Simulation summary

Q: What does rigid-ion Morse (force field) give for TiSi3O8 [No. 143]?
A: The volume is 18 Å³/atom.

Q: What does rev-vdW-DF2 give for Nb4Se3 [No. 166]?
A: The volume is 18 Å³/atom.

Q: What does PET-OMAD-S (machine-learned potential) give for Sr2TaSnO6 [No. 123] (under an applied pressure of 2.5 GPa)?
A: The volume is 13 Å³/atom.

Q: What does SevenNet-l3i5+D3(BJ) (machine-learned potential) give for Bi3Se4Br [No. 12] (ε_[010] = +0.8%, uniaxial)?
A: The volume is 28 Å³/atom.

Task: estimate the DFT (PBE) result for Fe3Ni2 [No. 123] (+0.75% equibiaxial strain in (100)).
Answer: volume 12 Å³/atom

Q: What does PET-OMAD-S (machine-learned potential) give for RhIrO4 [No. 65] (under an applied pressure of 16 GPa)?
A: The volume is 10 Å³/atom.

Task: estimate the PET-OMat-S (machine-learned potential) result for Pd2AgCu [No. 225].
Answer: volume 15 Å³/atom

In the lab, unstrained NbN (P-6m2) shows a volume of 10.44 Å³/atom (diffraction).
Q: What does WC give for WC-type NbN [P-6m2] (+2% uniaxial strain along [0001])?
A: The volume is 11 Å³/atom.

As measured, AuTe2I (Pmma) has a volume of 30.24 Å³/atom (diffraction).
Q: What does PET-OMat-S (machine-learned potential) give for AuTe2I [No. 51]?
A: The volume is 32 Å³/atom.

Task: estimate the PET-OMat-S (machine-learned potential) result for arsenopyrite-type cobalt diantimonide (+2% equibiaxial strain in (001)).
Answer: volume 21 Å³/atom

Q: What does DFT (PBE) give for NiB2C2 [No. 58]?
A: The volume is 8 Å³/atom.

Task: estimate the DFT (PBE) result for ordered Cd0.5Mg0.5S0.5Se0.5 [No. 8].
Answer: volume 26 Å³/atom

In the lab, CuInO2 (R-3m) at ambient pressure shows a volume of 13.60 Å³/atom (diffraction).
Q: What does DFT (PBE) give for CuInO2 (copper indium oxide) [No. 99] (under an applied pressure of 8 GPa)?
A: The volume is 12 Å³/atom.

Q: What does PET-OMat-S (machine-learned potential) give for Li2FeCuO4 [I-4m2] (-1% uniaxial strain along [001])?
A: The volume is 9 Å³/atom.

Task: estimate the rVV10 result for MnBr2 (manganese dibromide) [No. 12] (+1.6% equibiaxial strain in (001)).
Answer: volume 27 Å³/atom

Task: estimate the EAM (force field) result for W2Mo [No. 69].
Answer: volume 16 Å³/atom

Q: What does DFT (PBE) give for Fe2Co3Ni3 [No. 47] (+3% equibiaxial strain in (001))?
A: The volume is 11 Å³/atom.

Q: What does DFT-LDA give for BiP2 [No. 11]?
A: The volume is 22 Å³/atom.

When unstrained Co2SiO4 (Pnma) is measured, the volume is 10.54 Å³/atom (diffraction).
Task: estimate the MACE-MPA-0 (machine-learned potential) result for Co2SiO4 [Fd-3m] (+1% uniaxial strain along [001]).
Answer: volume 10 Å³/atom

Task: estimate the DFT (PBEsol) result for Cd5ZnS5Se [No. 3] (ε_[001] = -3%, uniaxial).
Answer: volume 24 Å³/atom

Q: What does PET-OMat-S (machine-learned potential) give for Hf6CoNi3Si6 [No. 8] (-1.5% equibiaxial strain in (001))?
A: The volume is 15 Å³/atom.

Task: estimate the DFT (PBEsol) result for Y2Sc3N5 [No. 12] (ε_[100] = +3%, uniaxial).
Answer: volume 13 Å³/atom

Q: What does DFT-LDA give for CsPbSnBr5 [No. 69]?
A: The volume is 31 Å³/atom.

Experiment gives MgS (Fm-3m) a volume of 17.61 Å³/atom (diffraction).
Q: What does DFT (PBEsol) give for MgS (magnesium sulphide) [No. 216]?
A: The volume is 23 Å³/atom.

Task: estimate the RPBE result for LaLuSc2O6 [R3].
Answer: volume 15 Å³/atom

Task: estimate the DFT (PBEsol) result for NbSi [Cmmm].
Answer: volume 15 Å³/atom

Q: What does DFT-LDA give for alpha-PbSnF4 [P4/nmm]?
A: The volume is 15 Å³/atom.

Q: What does DFT (PBEsol) give for SrAl2HfO6 [No. 155] (under an applied pressure of 12 GPa)?
A: The volume is 10 Å³/atom.

Task: estimate the SevenNet-l3i5 (machine-learned potential) result for Ni9Al2Ge [No. 164].
Answer: volume 11 Å³/atom

Q: What does DFT (PBE) give for Hf2Zr5N7 [No. 12] (C2/m ordered phase, 38% dissimilar pairs)?
A: The volume is 12 Å³/atom.

Task: estimate the PET-OMAD-S (machine-learned potential) result for Co3NiSi4 [No. 146] (-2% equibiaxial strain in (11-20)).
Answer: volume 10 Å³/atom

Task: estimate the DFT-LDA result for TlGaSeTe [No. 132].
Answer: volume 27 Å³/atom